{"compound": "trirutile Li₂TiF₆", "system": "pressurized to 3 GPa", "method": "GW (G0W0 from HSE06)", "calculated direct band gap [eV]": 9.626}
{"compound": "A15 V₃Pt", "system": "-1% [111] uniaxial strain", "method": "MS1", "N(E) within ~0.2 eV of EF [states/eV per atom]": 1.296}
{"compound": "orthorhombic Ba₂VO₃H", "space_group": "Immm, orthorhombic", "system": "pressurized to 6 GPa", "method": "HSE06", "remark": "doubtful: the result may have an error that comes from the set-up or the analysis", "largest single-site spin moment (m_max) [μ_B]": 1.507}
{"compound": "tetragonal ScIrCoB₂", "space_group": "I4̄m2, tetragonal", "method": "MACE-MPA-0 (machine-learned potential)", "lowest zone-center optical phonon frequency (negative if imaginary) [cm^-1]": 151.6}
{"compound": "cubic In₄Sn₄Bi₃Sb", "space_group": "P4̄3m, cubic", "system": "pressurized to 0.5 GPa", "method": "HSE06", "calculated energy band gap [eV]": 0.0}
{"compound": "tetragonal La₂Rh₄FeSb₃", "space_group": "P4̄m2, tetragonal", "system": "same cell size and shape as La₂Rh₄FeAs₃", "method": "PET-OMat-S (machine-learned potential)", "bulk modulus [GPa]": 204}
{"compound": "CuZn2AlTe4", "space_group": "Ama2", "method": "GGA-PBEsol", "E_f [eV/atom]": -0.3}
{"compound": "Ce2AsCl2I", "space_group": "P4mm", "method": "LAK", "net magnetic moment μ [μ_B/atom]": 0.3}
{"compound": "tetragonal CaCrIrGe₂", "space_group": "I4̄m2, tetragonal", "method": "LDA", "bulk modulus [GPa]": 119}
{"compound": "hexagonal TiCu₂Al", "space_group": "P6₃/mmc, hexagonal", "system": "ε_biax = +0.75% in the (0001) plane", "method": "r2SCAN-L", "N(E) within ~0.2 eV of EF [states/eV per atom]": 0.443, "E(ε) − E(0) [meV per atom]": 0.456, "⟨σ∥⟩ (tension positive) [GPa]": 2.314}
{"compound": "tetragonal CdSn₂S₃", "space_group": "I4/mmm, tetragonal", "system": "I4mm ordering", "method": "PET-OMat-S (machine-learned potential)", "remark": "doubtful: it includes the strain energy of another functional's geometry", "energy relative to the I4/mmm ordering [meV per atom]": 0.030}
{"compound": "cubic Ti₂Ir₆B", "space_group": "Fm3̄m, cubic", "method": "GGA-PBEsol", "E_f [eV/atom]": -0.7}
{"compound": "trigonal NaLi₂LaP₂", "space_group": "P3̄m1, trigonal", "method": "HSE06", "remark": "doubtful: it includes the strain energy of another functional's geometry", "E_f [eV/atom]": -1.0}
{"compound": "hexagonal W₂N₃", "space_group": "P6₃/mmc, hexagonal", "system": "pressurized to 4.5 GPa", "method": "r2SCAN+D3(BJ)-ATM+SOC", "N(E) within ~0.2 eV of EF [states/eV per atom]": 0.360}
{"compound": "cubic Cs₂NaCrF₆", "space_group": "Fm3̄m, cubic", "method": "TPSS", "largest single-site spin moment (m_max) [μ_B]": 2.803}
{"compound": "Cr3W2", "space_group": "C2/m", "method": "r²SCAN", "E_f [eV/atom]": 0.2}
{"compound": "tetragonal BaPtN", "space_group": "P4₂/mmc, tetragonal", "method": "SevenNet-l3i5 (machine-learned potential)", "elastic modulus C44 [GPa]": 38.08, "ν (Hill average)": 0.261, "polycrystalline longitudinal elastic wave velocity vl [km s⁻¹]": 4.146, "transverse wave speed cT in a polycrystalline solid [km s⁻¹]": 2.359, "Debye temperature ΘD from the average sound velocity [K]": 283.5}
{"compound": "monoclinic Ga₂F₃", "space_group": "C2/m, monoclinic", "method": "PET-OMAD-S (machine-learned potential)", "cell volume per atom [A^3/atom]": 14}
{"compound": "beta-CsPbBr₃", "system": "-1% [001] uniaxial strain", "method": "HSE06", "calculated energy band gap [eV]": 2.5}
{"compound": "Pt2Al", "space_group": "Pmma", "system": "+3% biaxial strain in the (001) plane, other dimensions held", "method": "TASK", "N(E) within ~0.4 eV of EF [states/eV per atom]": 0.240}
{"compound": "tetragonal AgRu", "space_group": "P4/mmm, tetragonal", "method": "PET-OMat-S (machine-learned potential)", "cell volume per atom [A^3/atom]": 16}
{"compound": "tetragonal Ca₅PdAu₄", "space_group": "P4/mmm, tetragonal", "method": "PET-OMAD-S (machine-learned potential)", "G_VRH [GPa]": 23.37, "modulus of elasticity (Hill average) [GPa]": 61.52, "elastic modulus C11 [GPa]": 79.59, "elastic modulus C12 [GPa]": 44.08, "elastic modulus C13 [GPa]": 43.86, "elastic modulus C33 [GPa]": 78.90}
{"compound": "monoclinic C₂H₂N₆O₄", "space_group": "P2₁/c, monoclinic", "system": "pressurized to 2 GPa", "method": "r2SCAN+D3(BJ)", "cell volume per atom [A^3/atom]": 10, "experiment": "C2H2N6O4 (P21/c) at ambient pressure: volume 11.47 Å³/atom (293 K, diffraction)"}
{"compound": "rhombohedral Co₄NiCu₃", "space_group": "R3̄m, rhombohedral", "system": "pressurized to 2.5 GPa", "method": "GGA-PBEsol", "cell volume per atom [A^3/atom]": 11}
{"compound": "orthorhombic Ag₃Cu₃Sn₂", "space_group": "Pmmm, orthorhombic", "method": "r²SCAN", "E_f [eV/atom]": 0.1}
{"compound": "monoclinic Ce₃Co₂Zn₂", "space_group": "C2/m, monoclinic", "method": "GGA-PBEsol", "cell volume per atom [A^3/atom]": 19}
{"compound": "tetragonal YTaGe", "space_group": "P4/nmm, tetragonal", "method": "r²SCAN", "density ρ [g cm⁻³]": 8.998, "mean NN distance [Å]": 2.841, "unit-cell edge length a [Å]": 4.030, "lattice constant c [Å]": 7.785, "average distance from the Ta site to its 8 nearest neighbors [Å]": 2.816}
{"compound": "trigonal Ca₃Al₃Ge₂NbO₁₄", "space_group": "P321, trigonal", "method": "MACE-MPA-0 (machine-learned potential)", "cell volume per atom [A^3/atom]": 13}
{"compound": "orthorhombic Li₂InBS₄", "space_group": "Aem2, orthorhombic", "method": "SCAN+rVV10", "remark": "doubtful", "hole conductivity effective mass (directional harmonic mean) [mₑ]": 1.159}
{"compound": "MnS", "space_group": "P63/mmc", "method": "LDA", "remark": "not the ground state", "calculated energy band gap [eV]": 0.0}
{"compound": "rhombohedral Mg₂YSbO₆", "space_group": "R3, rhombohedral", "system": "shear strain of +3.6% between the [0001] and [11̄00] directions", "method": "HSE06", "calculated direct band gap [eV]": 5.539, "E(ε) − E(0) [meV per atom]": 4.143, "shearing stress (τ) [GPa]": 3.129}
{"compound": "rhombohedral CaIn₂GeO₆", "space_group": "R3̄, rhombohedral", "system": "R3̄ configuration, 40% heteroatomic pairs", "method": "AM05", "calculated energy band gap [eV]": 2.4}